DFT results

Experimentally, AgMg (Pm-3m) has a volume of 18.00 Å³/atom (diffraction). B2 AgMg was studied in PBE+D3(BJ), where its V/N equals 17.8 Å³/atom.
Within DFT (PBE), Sc2Mn4Al3C3 [Cmcm] is found to have a V/N of 12.1 Å³/atom.
Within DFT-LDA, a two-dimensional crystal of ZrVS4 is found to have a N(E) within ~0.2 eV of E_F of 0.596 states/eV per atom, a spin polarization near E_F of 82.87 % and a largest on-site spin moment of 0.928 μB.
CsCl-type CoAl was studied in RPBE, where its N(E) within ~0.2 eV of E_F equals 0.463 states/eV per atom and its average v_F equals 2.958 10⁵ m/s.
CdAg [Pm-3m] was studied in DFT (r2SCAN), where its bulk elastic modulus equals 89 GPa.
Within DFT (PBE), Pt3TeSe5 [P3m1] (remark: doubtful: the average over energy may be far from the value at the Fermi level itself, and can even change the other way) is found to have a N(E) within ~0.2 eV of E_F of 0.269 states/eV per atom.
Within DFT (PBE), Zn2HfSnN4 [Pc] (+0.75% uniaxial strain along [010]) is found to have a maximum first-shell N–neighbour separation r_max of 2.105 Å and an average Poisson strain of -0.232 %.
Within HSEsol, K2MoCl6 [Fm-3m] (+2.25% biaxial strain in the (111) plane) is found to have a magnetization M of 0.22 μ_B/atom.
Within rSCAN, BaSrZrTiO6 [Pmm2] (+3% biaxial strain in the (001) plane) is found to have an electron effective mass m* of 1.69 m_0.
Ti6AlSiC4 [P-6m2] was studied in DFT (PBEsol), where its V/N equals 12.1 Å³/atom.
Within DFT (PBE), HfVN2 [P4/mmm] (-2.4% uniaxial strain along [100]) (remark: not the ground state) is found to have a V/N of 10.4 Å³/atom.
Within DFT (PBEsol), LaEuO3 [P3m1] is found to have an arithmetic mean of the Voigt and Reuss shear moduli of 44.40 GPa, a Young's modulus E in the Hill approximation of 119.0 GPa, a single-crystal elastic constant C11 of 214.4 GPa, a single-crystal elastic constant C12 of 126.3 GPa, a single-crystal elastic constant C13 of 88.75 GPa and a single-crystal elastic constant C33 of 134.2 GPa.